InAl2P2Bi (I-4m2, tetragonal) by PET-OMat-S (machine-learned potential) (remark: without LO-TO splitting) => highest zone-center phonon 367 cm-1
Zn5S2SeTe2 (Cm, monoclinic), +2% biaxial strain in the (001) plane by DFT-PBEsol => energy relative to the unstrained cell 5.361 meV/atom, mean in-plane stress, positive in tension 1.831 GPa
Sr2Y (R-3m), on the lattice of Sr2Ca by DFT-PBEsol => density of states within about 0.2 eV of the Fermi level 2.307 states/eV per atom, mean Fermi velocity 1.430 10⁵ m/s, Drude plasma energy (mean over directions) 1.844 eV, Drude plasma energy (in the basal plane) 1.730 eV, Drude plasma energy (along c) 2.053 eV, resistivity times mean free path, ρλ (mean over directions) 24.01 10⁻¹⁶ Ω m²
Ca2Ni3P4 (P-4m2, tetragonal) by DFT (r2SCAN) => lattice constant a 3.881 Å, lattice constant c 9.145 Å, density 4.582 g/cm³, mean distance to the nearest neighbour 2.401 Å
Cd4SnSe2Te3 (R3m, rhombohedral) by hybrid DFT (HSE06) => formation energy -0.44 eV/atom
TaB3 (C2/m, monoclinic) by HSE03+SOC => volume 9.8 Å³/atom
Nb3W5 (Cmmm) by HISS => calculated band gap 0.00 eV
Ba2Lu2O5 (P4/mmm, tetragonal), -1.5% biaxial strain in the (001) plane by DFT-PBEsol => energy relative to the unstrained cell 5.655 meV/atom, mean in-plane stress, positive in tension -3.602 GPa
Pb2HfGeN4 (Cm) by SevenNet-0 (machine-learned potential) => lowest optical phonon at the zone centre (negative if imaginary) 37.63 cm⁻¹
ordered Sn0.25Si0.75 (P2/m, monoclinic), on the lattice of GeSi3 by DFT (r2SCAN) => density of states within about 0.2 eV of the Fermi level 0.047 states/eV per atom
Sc2SiGeSe6 (R3, rhombohedral) by DFT (LDA) => volume 23.0 Å³/atom
orthorhombic LaGaO3, -0.75% biaxial strain in the (001) plane by DFT-PBEsol => static dielectric constant 26.7 [experiment: unstrained LaGaO3 (perovskite, Pnma): static permittivity = 25 (298 K)]
ScPd5P (P4/mmm, tetragonal) by HSE12s+SOC => density of states within about 0.2 eV of the Fermi level 0.195 states/eV per atom
WCo3Si4 (R3, rhombohedral) by hybrid DFT (HSE06) => bulk modulus 218 GPa
CaAl2Si2-type BaCd2As2, at 1 GPa by DFT-PBEsol => lowest optical phonon at the zone centre (negative if imaginary) 56.44 cm⁻¹, mean lattice thermal conductivity at 300 K 4.001 W/(m K), lattice thermal conductivity across the c axis at 300 K 4.482 W/(m K), lattice thermal conductivity along the c axis at 300 K 3.038 W/(m K), mean lattice thermal conductivity at 300 K with a single isotope of each element 4.041 W/(m K) [experiment: BaCd2As2 (P-3m1) at ambient pressure: thermal conductivity = 2.83 W/(m K) (polycrystal, 295 K, laser flash), thermal conductivity = 2.8 W/(m K) (polycrystal, 300 K, less the electrons' part)]
HfO2 (P42/nmc) by DFT (LDA) => calculated band gap 4.55 eV [experiment: HfO2 (monoclinic, P21/c): band gap = 5.8 eV]
SrPb3O4 (I4mm, tetragonal) by SevenNet-0 (machine-learned potential) (remark: doubtful: it includes the strain energy of another functional's geometry) => energy of mixing from PbO and SrO in the P4/nmm structure -5.106 meV/atom
BiSc3In2N6 (P3m1, trigonal) by hybrid DFT (HSE06) => electron effective mass 0.51 m_e
Ga4BSb5 (R3m) by DFT (r2SCAN) (remark: without LO-TO splitting) => highest zone-center phonon 550 cm-1
NbCoSi (P4/nmm, tetragonal) by rMS-RPBEl => calculated band gap 0.00 eV
RuO2 (P42/mnm), +3% biaxial strain in the (110) plane by DFT-PBEsol => electron-phonon coupling constant λ 0.731, electrons' mean free path at 300 K 4.171 nm
VNbO5 (P4/nmm, tetragonal) by r2SCAN+D3(BJ) (remark: doubtful) => electron effective mass 1.59 m_e
VFeO3 (R3, rhombohedral) by DFT-PBEsol => formation energy -1.85 eV/atom
HfPd2Si (P63/mmc, hexagonal), on the lattice of HfPd2Al by DFT (r2SCAN) => resistivity from phonons at 300 K (in the basal plane) 33.95 μΩ cm, resistivity from phonons at 300 K (along c) 132.3 μΩ cm, electron-phonon coupling constant λ 0.772, electrons' mean free path at 300 K 4.431 nm
BaAgGa3 (I4mm, tetragonal), +2.4% biaxial strain in the (001) plane, other dimensions held by optB88-vdW => density of states within about 0.2 eV of the Fermi level 0.466 states/eV per atom, energy relative to the unstrained cell 8.556 meV/atom, mean in-plane stress, positive in tension 2.168 GPa
1T-VS2 by HSE06+D3(BJ) (remark: without LO-TO splitting) => highest zone-center phonon 443 cm-1 [experiment: highest zone-centre phonon = 390 cm⁻¹ (powder, 5 K, far-infrared absorption in a CsI pellet)]
CsCd2GaSe4 (I-42m) by DFT (r2SCAN) => lowest optical phonon at the zone centre (negative if imaginary) 30.17 cm⁻¹
MgZr3N (Pm-3m, cubic), on the lattice of MgTi3N by hybrid DFT (HSE06) => density of states within about 0.2 eV of the Fermi level 0.257 states/eV per atom
BaCa3Te4 (P4/mmm), at 2 GPa by DFT (LDA) => volume 31.5 Å³/atom
Hf3TaN3 (R3m), on the lattice of Hf3ZrN3 by DFT (r2SCAN) (remark: without LO-TO splitting) => highest zone-center phonon 533 cm-1
Ti3RuCd2 (P4/mmm, tetragonal) by DFT-PBEsol => density of states within about 0.4 eV of the Fermi level 0.930 states/eV per atom, spin polarisation near the Fermi level -5.01 %, highest zone-centre vibration of the computed cell 293.4 cm⁻¹, largest spin moment on one atom 0.542 μB
Co3Ni (Pm-3m, cubic) by PBEsol+DMFT => largest lasting moment of a d shell in the paramagnet 0.950 μB, largest instantaneous moment of a d shell 1.661 μB, mass enhancement of the quasiparticles 2.590